Computed values

[PBE] rhombohedral lithium bismuth niobium oxide Li2BiNbO6 in R-3, No. 148, at 4 GPa: volume = 11.2 Å³ per atom
[LDA] rutile SnO2: volume = 11.7 Å³ per atom; vs experiment: volume 11.91 Å³/atom (diffraction)
[optB88-vdW] monoclinic ordered Mg0.375Zn0.625O in Pm, No. 6, Pm order with 46% unlike pairs: volume = 12.2 Å³ per atom
[PET-MAD-S 1.6 (machine-learned potential)] rhombohedral InGaAsSb in R3m, No. 160, +1.5% uniaxial strain along [11-20]: volume = 28.8 Å³ per atom
[r2SCAN] trigonal TiSi3O8 in P3m1, No. 156: volume = 18.6 Å³ per atom
[BLYP] monoclinic CoNi3GeSi3 in Pm, No. 6: volume = 13.3 Å³ per atom
[LDA] CdI2-type PtSe2, at 1.5 GPa: volume = 18.9 Å³ per atom; vs experiment: PtSe2 (P-3m1) at ambient pressure: volume 20.18 Å³/atom (diffraction)
[GFN1-xTB (tight binding)] rhombohedral ordered Ge2.5Si0.5C in R3m, No. 160, -2% biaxial strain in the (0001) plane: volume = 17.7 Å³ per atom
[PBEsol] WAlN2 in P3m1: volume = 11.0 Å³ per atom
[PBE] delta′-NbN, +1.6% uniaxial strain along [0001]: volume = 11.0 Å³ per atom; vs experiment: unstrained NbN (P63/mmc): volume 10.55 Å³/atom (diffraction)
[GFN1-xTB (tight binding)] hexagonal MoWS2Se2 in P-6m2, No. 187, -0.75% biaxial strain in the (0001) plane: volume = 18.0 Å³ per atom
[r²SCAN+D3(BJ)] SnMgO2 in Pm, at 16 GPa: volume = 12.7 Å³ per atom
[PBEsol] Li3Mn3SbO8 in C2/m, +2.4% biaxial strain in the (001) plane: volume = 10.8 Å³ per atom
[optB88-vdW] tetragonal ordered GaP0.5Sb0.5 in P-4m2, No. 115: volume = 25.7 Å³ per atom
[PBE] tetragonal Lu2PN in P4/mmm, No. 123: volume = 17.5 Å³ per atom
[PET-OMat-S+D3(BJ) (machine-learned potential)] WMoSe2Te2 in P-6m2, -0.75% biaxial strain in the (0001) plane: volume = 21.7 Å³ per atom